Simulation summary

K3RhClF5 in No. 8; r²SCAN (remark: doubtful); CBM effective mass: 4.20 m₀
KRb3Li4Te4 in I4mm, -1% biaxial strain in the (001) plane; N12 (remark: doubtful); orientationally averaged effective hole mass (harmonic average): 0.798 m₀
alamosite (lead metasilicate); HSE (remark: doubtful: it includes the strain energy of another functional's geometry); enthalpy of formation: -2.2 eV per atom; vs measured: formation enthalpy -273.83 kcal/mol (alamosite)
C5H7N11O6 in No. 2, under 4 GPa pressure; HSE06+D3(BJ); theoretical bandgap: 3.0 eV
NaBaAgHfS4 in P-42c; PBEsol0; onset energy of strong light absorption (abs. coeff. 10/μm): 4.099 eV; optical reflectivity at a wavelength of 589 nm: 14.59 %; refractive index at 589 nm: 2.236; 589 nm extinction coefficient: 0.000; refractive index at 193 nm: 2.419; 193 nm extinction coefficient: 1.452
Mo2GaC MAX phase in P63/mmc; PET-OMAD-S (machine-learned potential); enthalpy of formation: -0.2 eV per atom
BaAlBO3F2 in No. 176, under 4 GPa pressure; PET-OMAD-S (machine-learned potential); V/N: 11 Å³/atom; vs measured: BaAlBO3F2 (P63/m) at ambient pressure: volume 12.12 Å³/atom (diffraction)
γ′-Ni3Al in Pm-3m, -1% biaxial strain in the (001) plane; HSE; theoretical bandgap: 0.0 eV; vs measured: unstrained Ni3Al (Cu3Au type, Pm-3m): band gap 0 eV (a metal, no gap)
LaMn2 in No. 227; r²SCAN (remark: not the ground state); incompressibility: 40 GPa
MgLa2FeS6 in No. 148; GGA-PBEsol; ρ: 4.664 g/cc; mean nearest-neighbor separation: 2.409 Å; lattice constant a: 6.827 Å; c: 14.56 Å; avg. NN distance at the S site (2 neighbors): 2.388 Å
Mg2ZnO3 in No. 164; DD-r²SCANH; theoretical bandgap: 6.3 eV
lonsdaleite germanium; Tersoff (force field); incompressibility: 76 GPa; vs measured: Ge (Fd-3m): bulk modulus 77 GPa (298 K)
Mo3Pt2 in No. 194; SevenNet-0 (machine-learned potential) (remark: doubtful: the cell is unstable against strain in DFT); elastic modulus C11: 194.7 GPa; elastic modulus C12: 225.1 GPa; elastic modulus C13: 184.1 GPa; elastic modulus C33: 348.1 GPa; elastic modulus C44: 72.22 GPa
URh2Ge2 in No. 139, uniaxially strained by +0.8% along [100]; HSE12s; total magnetic moment per atom: 0.0 μB/atom
RuNb3 in No. 11; r²SCAN+rVV10; electronic density of states near the Fermi level (within about 0.2 eV): 0.619 states/eV per atom
Mg3Y4Ga in No. 123; r²SCAN-L; V/N: 26 Å³/atom
CaIn2SnO6 in R-3; SevenNet-0 (machine-learned potential); softest optical mode frequency at q = 0 (negative if unstable): 109.7 cm-1
WGaP in C2, +4.5% biaxial strain in the (001) plane; WC; theoretical bandgap: 0.0 eV
LuSeO3F in No. 2; HSE; theoretical bandgap: 5.5 eV
ordered In0.75Al0.25P0.5As0.5 in No. 35; r²SCAN0; theoretical Eg^dir: 2.364 eV
Ca2FeRh3 in No. 166; GGA-PBEsol (remark: not the ground state); enthalpy of formation: -0.3 eV per atom
GdLi2Au3 in P4/mmm; HSEsol; total magnetic moment per atom: 1.2 μB/atom
zinc-blende mercury(II) oxide; DFT-LDA; V/N: 17 Å³/atom; vs measured: HgO (Imm2): volume 16.13 Å³/atom (diffraction)
LuAsO3 in No. 160; r²SCAN+D3(BJ); V/N: 16 Å³/atom
MoMnAs in No. 215, uniaxially strained by -0.75% along [110]; PET-OMat-S (machine-learned potential); V/N: 16 Å³/atom
CoNi5 in P4/mmm, +0.5% biaxial strain in the (001) plane; r²SCAN-L; theoretical bandgap: 0.0 eV
Fe5CoRh2 in No. 139; DFT-LDA; electronic density of states near the Fermi level (within about 0.2 eV): 0.893 states/eV per atom; spin polarization P close to the Fermi level: -42.09 %; maximum local spin moment: 2.799 Bohr magnetons
ordered Mg0.5Hg0.5Se in No. 122; HSE; V/N: 28 Å³/atom
LaYCu2Ni2 in P-3m1; PET-OMat-S (machine-learned potential); softest optical mode frequency at q = 0 (negative if unstable): 74.61 cm-1
Mn5CoNi in No. 160; PET-OMat-S (machine-learned potential); elastic modulus C44: 76.86 GPa; isotropic Poisson ratio (VRH): 0.174; isotropic aggregate VP: 5.069 km/s; vt (polycrystal): 3.186 km/s; θD from the mean sound velocity: 471.4 K
PbZn4Te5 in No. 166, under 3 GPa pressure; GGA-PBEsol (remark: doubtful); electronic density of states near the Fermi level (within about 0.2 eV): 0.285 states/eV per atom
LiFeBr2I2 in No. 5; MACE-MPA-0 (machine-learned potential) (remark: doubtful: it relaxed to a cell whose proportions differ from the given one's by over 8%); θD from the mean sound velocity: 102.8 K